K2PdCl4 (P4/mmm): calculated and measured properties

Volume. Measurements give 28.77 Å³/atom (diffraction). Calculations give 29.1 Å³/atom with PET-MAD-S 1.6 (machine-learned potential), 30.35 Å³/atom with HSE, 25.65 Å³/atom with LDA, 28.68 Å³/atom with AM05, 28.06 Å³/atom with r2SCAN+rVV10, 28.66 Å³/atom with rev-vdW-DF2, 29.18 Å³/atom with r²SCAN, 30.96 Å³/atom with GGA-PBE, 28.72 Å³/atom with HSEsol, 32.88 Å³/atom with revPBE, 28.53 Å³/atom with GGA-PBEsol, 26.36 Å³/atom with PET-OMAD-S+D3(BJ) (machine-learned potential), 28.64 Å³/atom with PET-OMat-S+D3(BJ) (machine-learned potential) and 27.66 Å³/atom with HSE06+D3.

Formation energy. Measurements give -1110 kJ/mol, or -1.643 eV/atom (formation enthalpy, 298.15 K, National Bureau of Standards selected thermochemical value), -1083.6 kJ/mol, or -1.6044 eV/atom (formation enthalpy, single crystal, 298 K), -1082 kJ/mol, or -1.602 eV/atom (formation enthalpy, 298 K) and -1095 kJ/mol, or -1.621 eV/atom (formation enthalpy, 298 K). Calculations give -1.547 eV/atom with rev-vdW-DF2, -1.503 eV/atom with revPBE, -1.619 eV/atom with PET-OMat-S+D3(BJ) (machine-learned potential), -1.637 eV/atom with PET-MAD-S 1.6 (machine-learned potential), -1.621 eV/atom with HSE06+D3, -1.563 eV/atom with LDA, -1.428 eV/atom with GGA-PBE, -1.561 eV/atom with HSEsol, -1.374 eV/atom with MS-B86bl, -1.623 eV/atom with r²SCAN, -1.659 eV/atom with r2SCAN+rVV10, -1.419 eV/atom with GGA-PBEsol, -1.547 eV/atom with HSE and -1.553 eV/atom with PET-OMat-S (machine-learned potential).

Lattice constant a. Experiment gives 7.05 Å (H1_5 type), 7.054 Å (tetragonal), 7.04 Å (tetragonal) and 7.026 Å (diffraction). Calculations give 7.062 Å with r²SCAN, 7.158 Å with GGA-PBE and 6.985 Å with GGA-PBEsol.

Highest zone-center phonon (calculated without LO-TO splitting). Experiment gives 332 cm⁻¹ (powder, far-infrared spectrum) and 336 cm⁻¹ (vibrational spectroscopy). Calculations give 346.2 cm⁻¹ with LDA, 320.7 cm⁻¹ with rev-vdW-DF2, 336.2 cm⁻¹ with PET-OMAD-S+D3(BJ) (machine-learned potential), 335.8 cm⁻¹ with GGA-PBEsol, 323 cm⁻¹ with r²SCAN and 326 cm⁻¹ with r2SCAN+rVV10.

Density. In the lab it is 2.67 g/cm³ (flotation) and 2.7 g/cm³. Calculations give 2.55 g/cm³ with HSE, 2.714 g/cm³ with GGA-PBEsol, 2.8 g/cm³ with HSE06+D3, 2.76 g/cm³ with r2SCAN+rVV10, 2.66 g/cm³ with r²SCAN, 2.7 g/cm³ with HSEsol and 2.5 g/cm³ with GGA-PBE.

Band gap. In the lab it is 1.83 eV (optical gap, single crystal, 8 K, optical absorption). Calculations give 1.42 eV with revPBE, 1.76 eV with SCAN, 4.70 eV with GW (G₀W₀@HSE06), 1.52 eV with AM05, 1.72 eV with r²SCAN, 1.48 eV with GGA-PBE, 1.56 eV with TPSS, 1.50 eV with GGA-PBEsol, 3.12 eV with HSE, 1.36 eV with LDA, 3.85 eV with GW (G₀W₀@PBE), 1.42 eV with LDA (VWN), 5.11 eV with DD-r2SCANH with spin-orbit coupling and 1.41 eV with optB88-vdW.